First-principles data

With r²SCAN, we obtain for Sc₂AlCo₃ (R3̄m, #166) a density of 5.824 g/cm³, a mean distance to the nearest neighbour of 2.523 Å, a lattice constant a of 5.041 Å, a lattice constant c of 11.41 Å and a mean distance from the Al site to its 6 nearest neighbours of 2.395 Å. With HSE, we obtain for rhombohedral Lu6MoO12 (R-3) a density of 9.049 g/cm³, a mean distance to the nearest neighbour of 2.065 Å, a lattice constant a of 9.631 Å, a lattice constant c of 9.168 Å and a mean distance from the Lu site to its 7 nearest neighbours of 2.315 Å. In the lab, it shows a = 9.594, c = 9.127 Å (powder X-ray diffraction). With GGA-PBEsol, we obtain for Ti₃Mn₅Co₃Zn (P3m1, #156) a density of 7.700 g/cm³, a mean distance to the nearest neighbour of 2.412 Å, a lattice constant a of 4.664 Å, a lattice constant c of 7.561 Å and a mean distance from the Ti site to its 16 nearest neighbours of 2.756 Å. Calculations on Sc₆Bi₂SbTe₃ (C2/m, #12) with r²SCAN yield a density of 6.322 g/cm³, a mean distance to the nearest neighbour of 2.926 Å, a lattice constant a of 7.263 Å, a lattice constant b of 12.58 Å, a lattice constant c of 7.270 Å and a β of the conventional cell of 109.4 °. Calculations on Ag₃CuSn₂ (Amm2, #38) with GGA-PBEsol yield a density of 9.507 g/cm³, a mean distance to the nearest neighbour of 2.835 Å, a lattice constant a of 4.553 Å, a lattice constant b of 3.211 Å, a lattice constant c of 14.92 Å and a mean distance from the Sn site to its 12 nearest neighbours of 2.964 Å. With GGA-PBEsol, we obtain for NaTaS₃ (Pnma, #62) (at 3 GPa) a density of 5.231 g/cm³, a mean distance to the nearest neighbour of 2.422 Å and a mean distance from the S site to its first shell of neighbours of 2.541 Å. With GGA-PBEsol, we obtain for K₇Li₅Sb₄O₁₆ (P2, #3) a density of 3.807 g/cm³, a mean distance to the nearest neighbour of 2.115 Å, a lattice constant a of 7.379 Å, a lattice constant b of 6.806 Å, a lattice constant c of 9.135 Å and a β of the conventional cell of 91.43 °. With r²SCAN, we obtain for CaMnF6 (Fm-3m) a density of 2.606 g/cm³, a mean distance to the nearest neighbour of 1.862 Å, a lattice constant a of 8.107 Å and a mean distance from the Mn site to its 6 nearest neighbours of 1.807 Å. Measurements on CaMnF6 (LiSbF6 type, R-3) find a density of 3.07 g/cm³ (powder, X-ray density). Calculations on Pd₃Ni₂ (C2/c, #15) (spins alternating (001) planes) with r²SCAN yield a density of 10.74 g/cm³ and a mean distance to the nearest neighbour of 2.577 Å. With r²SCAN, we obtain for Y₂Hf₃NbRh₆ (I4mm, #107) a density of 10.87 g/cm³, a mean distance to the nearest neighbour of 2.772 Å, a lattice constant a of 4.560 Å, a lattice constant c of 20.91 Å and a mean distance from the Nb site to its 8 nearest neighbours of 2.740 Å. Calculations on Ba₄SrPbN₂Bi₂ (Cmmm, #65) with r²SCAN yield a density of 6.705 g/cm³ and a mean distance to the nearest neighbour of 2.890 Å. Calculations on AcLaTl₂Te₃Se (Cm, #8) (Cm order with 50% unlike pairs) with HSE yield a density of 6.689 g/cm³, a mean distance to the nearest neighbour of 3.232 Å, a lattice constant a of 16.18 Å, a lattice constant b of 9.349 Å, a lattice constant c of 9.716 Å and a β of the conventional cell of 123.4 °. With r2SCAN+D3(BJ), we obtain for VSnIrS6 (Cm) a density of 5.252 g/cm³, a mean distance to the nearest neighbour of 2.370 Å, a lattice constant a of 13.08 Å, a lattice constant b of 3.481 Å, a lattice constant c of 8.056 Å and a β of the conventional cell of 107.2 °. With r2SCAN+rVV10, we obtain for Pt₂ZrS₃Te₃ (P3m1, #156) a density of 7.423 g/cm³, a mean distance to the nearest neighbour of 2.592 Å, a lattice constant a of 3.793 Å, a lattice constant c of 17.24 Å and a mean distance from the Pt site to its 6 nearest neighbours of 2.553 Å. With r²SCAN, we obtain for Cr₂N (I4₁/amd, #141) a density of 7.006 g/cm³, a mean distance to the nearest neighbour of 1.924 Å, a lattice constant a of 3.903 Å, a lattice constant c of 7.344 Å and a shortest distance from Cr to another atom of 1.924 Å. Experimentally, Cr2N (hexagonal, P-31m) has a density of 6.51 g/cm³ (theoretical). Calculations on BiO₂ (P4₂/mnm, #136) (started as Imma) with r²SCAN yield a density of 8.656 g/cm³, a mean distance to the nearest neighbour of 2.224 Å, a lattice constant a of 5.111 Å, a lattice constant c of 3.539 Å and a shortest distance from Bi to another atom of 2.224 Å. With r²SCAN, we obtain for MgGa₂HfN₄ (P2/m, #10) a density of 8.093 g/cm³, a mean distance to the nearest neighbour of 2.111 Å, a lattice constant a of 5.225 Å, a lattice constant b of 3.120 Å, a lattice constant c of 5.276 Å and a β of the conventional cell of 108.2 °. With GGA-PBEsol, we obtain for KGdSSe (R3m, #160) a density of 4.705 g/cm³, a mean distance to the nearest neighbour of 2.905 Å, a lattice constant a of 4.114 Å, a lattice constant c of 22.21 Å and a mean distance from the Gd site to its 6 nearest neighbours of 2.823 Å. Calculations on Ca5BiPO2 (Cm) with r²SCAN yield a density of 3.755 g/cm³, a mean distance to the nearest neighbour of 2.453 Å, a lattice constant a of 14.74 Å, a lattice constant b of 4.581 Å, a lattice constant c of 6.963 Å and a β of the conventional cell of 117.3 °. Calculations on C15 NbCr2 (Fd-3m) (+1% uniaxial strain along [110]) with r²SCAN yield a density of 7.954 g/cm³, a mean distance to the nearest neighbour of 2.572 Å, a shortest distance from Cr to its first shell of neighbours of 2.434 Å, a longest distance from Cr to its first shell of neighbours of 2.463 Å and a mean transverse strain of -0.385 %. When unstrained NbCr2 (Fd-3m) is measured, the density is 7.7 g/cm³. Calculations on Sc₄SiGeSe₂ (P2/m, #10) with r²SCAN yield a density of 4.368 g/cm³, a mean distance to the nearest neighbour of 2.724 Å, a lattice constant a of 6.689 Å, a lattice constant b of 3.866 Å, a lattice constant c of 6.821 Å and a β of the conventional cell of 109.1 °. With r²SCAN, we obtain for Cd₃ZnS₃Te (Amm2, #38) a density of 6.029 g/cm³, a mean distance to the nearest neighbour of 2.634 Å, a lattice constant a of 3.857 Å, a lattice constant b of 11.33 Å, a lattice constant c of 7.900 Å and a mean distance from the Zn site to its 6 nearest neighbours of 2.756 Å. With r²SCAN, we obtain for Nb₂Al₃ (Cmcm, #63) a density of 5.410 g/cm³, a mean distance to the nearest neighbour of 2.653 Å, a lattice constant a of 2.867 Å, a lattice constant b of 25.81 Å, a lattice constant c of 4.426 Å and a mean distance from the Al site to its first shell of neighbours of 2.572 Å. Calculations on Sr2Zn3Ga4Pb (P-4m2) with r²SCAN yield a density of 6.513 g/cm³, a mean distance to the nearest neighbour of 2.750 Å, a lattice constant a of 4.438 Å, a lattice constant c of 11.10 Å and a mean distance from the Pb site to its 4 nearest neighbours of 2.787 Å. Calculations on Ti₃NbB₄ (R3̄m, #166) with r²SCAN yield a density of 4.927 g/cm³, a mean distance to the nearest neighbour of 2.271 Å, a lattice constant a of 3.221 Å, a lattice constant c of 31.49 Å and a mean distance from the Nb site to its 6 nearest neighbours of 2.292 Å. With r2SCAN+rVV10, we obtain for HfMo₂Se₄Te₂ (Cm, #8) a density of 7.340 g/cm³, a mean distance to the nearest neighbour of 2.597 Å, a lattice constant a of 13.73 Å, a lattice constant b of 3.446 Å, a lattice constant c of 10.51 Å and a β of the conventional cell of 121.0 °. Calculations on Os₅Sn₂Si (I4/mmm, #139) with GGA-PBEsol yield a density of 16.50 g/cm³, a mean distance to the nearest neighbour of 2.652 Å, a lattice constant a of 4.258 Å, a lattice constant c of 13.51 Å and a mean distance from the Os site to its first shell of neighbours of 2.798 Å. With r2SCAN+rVV10, we obtain for CrF6 (R-3) a density of 3.367 g/cm³, a mean distance to the nearest neighbour of 1.739 Å, a shortest distance from Cr to its first shell of neighbours of 1.739 Å and a longest distance from Cr to its first shell of neighbours of 1.739 Å. Calculations on Cs₃KF₄ (R3m, #160) with HSE yield a density of 4.028 g/cm³, a mean distance to the nearest neighbour of 2.828 Å, a lattice constant a of 8.434 Å, a lattice constant c of 10.32 Å and a mean distance from the K site to its 3 nearest neighbours of 2.680 Å. With GGA-PBEsol, we obtain for Lu₂SbTe (Fd3̄m, #227) a density of 9.264 g/cm³, a mean distance to the nearest neighbour of 2.974 Å, a lattice constant a of 11.98 Å and a mean distance from the Lu site to its 6 nearest neighbours of 2.995 Å. Calculations on ZnSnO₃ (Amm2, #38) with GGA-PBEsol yield a density of 4.623 g/cm³, a mean distance to the nearest neighbour of 1.971 Å, a lattice constant a of 3.197 Å, a lattice constant b of 5.862 Å, a lattice constant c of 8.896 Å and a mean distance from the Sn site to its 4 nearest neighbours of 1.963 Å. Calculations on LiMgIr₈Zn₂Ga₄ (I4/mmm, #139) with r²SCAN yield a density of 15.09 g/cm³, a mean distance to the nearest neighbour of 2.591 Å, a lattice constant a of 6.011 Å, a lattice constant c of 12.05 Å and a mean distance from the Ir site to its 14 nearest neighbours of 2.778 Å.